Q: What does PET-OMat-S (machine-learned potential) give for PdCoSe2 (R-3m) (-2.4% biaxial strain in the (0001) plane)?
A: The volume is 17.9 Å³/atom.

Task: estimate the PET-OMat-S (machine-learned potential) result for arsenopyrite iron arsenide sulfide.
Answer: volume 14.5 Å³/atom
Experimentally, FeAsS (P21/c) has a volume of 14.62 Å³/atom (diffraction).

Task: estimate the CHGNet 0.3.0 (machine-learned potential) result for CaHf2W2S6 (P4/mmm).
Answer: volume 19.2 Å³/atom

Q: What does PBEsol give for MgNbO3 (Pm-3m)?
A: The volume is 12.3 Å³/atom.

Q: What does PBE+D3(BJ) give for Li2TaNbN2Cl2 (P-6m2)?
A: The volume is 12.7 Å³/atom.

Task: estimate the PBE+U result for MgCoF5 (C2/c).
Answer: volume 12.4 Å³/atom

Q: What does PET-MAD-S 1.6 (machine-learned potential) give for Y2TaNbO8 (P-4m2) (-0.5% biaxial strain in the (100) plane)?
A: The volume is 14.6 Å³/atom.

Task: estimate the BKS (force field) result for orthorhombic tridymite (silicon(IV) oxide) (C222_1).
Answer: volume 14.8 Å³/atom
Experimentally, it has a volume of 15.08 Å³/atom (diffraction).

Q: What does PBE give for Zn7S2Se5 (R3m) (+1.5% uniaxial strain along [0001])?
A: The volume is 22.8 Å³/atom.

Q: What does PBEsol give for Ti3MoSi3Ge (Pm) (+2% biaxial strain in the (001) plane)?
A: The volume is 14.9 Å³/atom.

Task: estimate the LDA result for TiWZn6 (P4/mmm).
Answer: volume 13.4 Å³/atom

Task: estimate the SevenNet-0 (machine-learned potential) result for Hg2AsI (P3m1).
Answer: volume 30.6 Å³/atom